DFT results

1. Ba2TiSnO6 in Pmm2: optB86b-vdW volume 13.6 Å³/atom
2. Ti2W2AlC3 (titanium tungsten aluminum carbide) in P3m1, #156, under uniaxial strain of -2% in the [0001] direction: DFT (r2SCAN) volume 11.8 Å³/atom
3. C2Si3 in Cm, #8, under uniaxial strain of -2.4% in the [100] direction: non-SCC DFTB (tight binding) volume 13.6 Å³/atom
4. Cr2O3 in R-3c, +0.5% biaxial strain in the (11-20) plane: DFT (PBEsol) volume 9.4 Å³/atom; vs lab value: unstrained Cr2O3 (R-3c): volume 9.64 Å³/atom (diffraction)
5. AlYO3 (aluminum yttrium oxide) in P3m1, #156, +2% isotropic strain within the (0001) plane: PET-OMat-S (machine-learned potential) volume 12.7 Å³/atom; vs lab value: unstrained AlYO3 (P63/mmc): volume 12.34 Å³/atom (diffraction)
6. AuBr in Fm-3m: MACE-MPA-0 (machine-learned potential) volume 24.8 Å³/atom; vs lab value: AuBr (I41/amd): volume 27.85 Å³/atom (diffraction)
7. Li2PtF6 (lithium hexafluoroplatinate(IV)) in P4_2/mnm, #136, +1% isotropic strain within the (001) plane: DFT (PBE) volume 11.8 Å³/atom; vs lab value: unstrained Li2PtF6 (P42/mnm): volume 10.93 Å³/atom (150 K, diffraction)
8. WMoO4 (tungsten molybdenum oxide) in Pnc2, #30: RPBE volume 11.3 Å³/atom
9. Fe-Co compound FeCo3 in Pmm2, #25, +1% isotropic strain within the (001) plane: EAM (force field) volume 11.3 Å³/atom
10. GaScIn2N4 (gallium scandium indium nitride) in Cm, #8: PET-OMAD-S (machine-learned potential) volume 11.5 Å³/atom
11. AsHg2I in R3m, #160: PBEsol+D3 volume 32.2 Å³/atom
12. BaSrHf2O6 (barium strontium hafnium oxide) in Pmm2, #25: RPBE volume 14.8 Å³/atom
13. Eu-Cu compound EuCu in Pm-3m, #221: DFT (PBE) volume 23.7 Å³/atom
14. SrSe2 (strontium selenide) in I4/mmm, #139: WC volume 28.4 Å³/atom
15. BaScGeH in P-6m2: DFT (r2SCAN) volume 23.0 Å³/atom
16. CdZnO2 (cadmium zinc oxide) in Cm, #8, Cm atomic arrangement with 44% mixed pairs: DFT (PBEsol) volume 13.9 Å³/atom